Calculated properties

| compound | space group | system | method | remark | result | observed |
|---|---|---|---|---|---|---|
| IrRhZn4Si2 | - | thin film exposing the (11-20) face, around 8 angstroms thick, outermost iridium swapped out for platinum | DFT-HSE06 | - | calculated electronic band gap 0.0 eV | - |
| Y2SbTe | P4/mmm, #123 | (110) surface plane, 18.3 Å thick film | PET-OMAD-S (machine-learned potential) | - | surface energy per unit area 0.5 J m-2 | - |
| ordered In0.5Ga0.5Se | Pmma, #51 | freestanding sheet, 2 ML | HSE06+D3 | - | calculated smallest direct gap 2.101 eV; harmonic average of the effective mass of holes over crystal directions 3.274 m_0 | - |
| half-Heusler VRuSb | F-43m, #216 | Mn-for-Ru substitution (Mn_Ru), substitution level 1/8 | DFT (LDA) | doubtful: the moment doesn't fit the electron count, so bands are partly filled on this k-mesh | net spin magnetization integrated over the cell 0.842 Bohr magnetons; maximum site-projected spin moment 0.989 Bohr magnetons | - |
| orthorhombic perovskite CdSnO3 | - | Nb-for-Sn substitution (NbSn), substitution level 1/8 | DFT-HSE06 | - | calculated widest DOS gap near the Fermi level EF 2.628 eV; calculated highest occupied to lowest unoccupied eigenvalue gap 0.000 eV | undoped CdSnO3 (Pnma): band gap 3.0 eV (powder) |
| NaO | Immm, #71 | (010) surface plane, 9.7 Å thick film | DFT-r2SCAN | - | calculated smallest direct gap 2.071 eV | - |
| LiBaGaP2 | C2/m | - | DFT-HSE06 | - | shortest interatomic distance d_min 2.378 Å | - |
| HP2-SiS2 | P21/c, #14 | Co-for-Si substitution (CoSi) (site 3 of 3), substitution level 1/12 | r2SCAN+rVV10 | - | net spin magnetization integrated over the cell 3 Bohr magnetons; maximum site-projected spin moment 1.997 Bohr magnetons | - |
| TiW2 | I4/mmm | (001) surface, 9.5 Å film | DFT-HSE06 | - | density of states within about 0.2 eV of the Fermi energy 1.119 states/eV per atom | - |
| Mg5Sn2 | Ibam | - | DFT-r2SCAN | - | volume per atom 23 Å³/atom | - |
| MoFe3Si2 | P4/mmm | - | DFT-r2SCAN | - | density of states within about 0.4 eV of the Fermi energy 0.521 states/eV per atom | - |
| CsAu3S2 | P-3m1, #164 | Cl-for-S substitution (ClS), substitution level 1/12 | r2SCAN+D3(BJ)-ATM | - | calculated widest DOS gap near the Fermi level EF 1.471 eV; calculated highest occupied to lowest unoccupied eigenvalue gap 0.221 eV | - |
| MgIr2Sn2 | - | thin film exposing the (10-10) face, about 12 Å thick, orientation given in the ordered crystal's axes, with platinum in place of the outermost iridium | DFT-HSE06 | - | calculated electronic band gap 0.0 eV | - |
| ordered InP0.8As0.2 | C2/m, #12 | - | DFT-r2SCAN | - | unit-cell parameter a 6.760 Å; lattice constant b 3.903 Å; lattice constant c 16.21 Å | - |
| MgY2ScC | P4/mmm, #123 | - | DFT (LDA) | - | density of states within about 0.4 eV of the Fermi energy 0.950 states/eV per atom | - |
| TaW2Mo2 | R-3m, #166 | - | DFT (LDA) | - | density of states within about 0.2 eV of the Fermi energy 0.435 states/eV per atom | - |
| KSrCaBiO5 | Imm2, #44 | - | r2SCAN+D4 | - | effective mass of electrons 0.59 m_0 | - |
| Hf3ZrS2Se6 | Pm, #6 | - | HISS | - | calculated electronic band gap 1.5 eV | - |
| Rh2Cu5 | C2/c, #15 | (001) surface plane, 10.0 Å thick film | mBEEF | doubtful: it includes the strain energy of another functional's geometry | surface energy per unit area 1.8 J m-2 | - |
| FeSn4 | P4/mcc | - | DFT-r2SCAN | doubtful: it includes the strain energy of another functional's geometry | E_f 0.2 eV per atom | - |
| HfNiAl | P-62m, #189 | Fe-for-Ni substitution (FeNi) (6-fold site), substitution level 1/9 | DFT-r2SCAN | - | density of states within about 0.4 eV of the Fermi energy 0.492 states/eV per atom | - |
| ZrIr2Si | - | thin film exposing the (001) face, roughly 10 angstroms thick, using the ordered phase's crystallographic axes | DFT (LDA) | - | density of states within about 0.2 eV of the Fermi energy 0.648 states/eV per atom | - |
| Cd5S4Se | I-4 | neutral Cd vacancy (next to 4 S), 30-atom cell | DFT (LDA) | - | maximum site-projected spin moment 0.000 Bohr magnetons | - |
| SrPbSe2 | R-3m, #166 | (11-20) surface plane, 8.7 Å thick film | DFT (LDA) | - | ionisation energy 4.5 eV | - |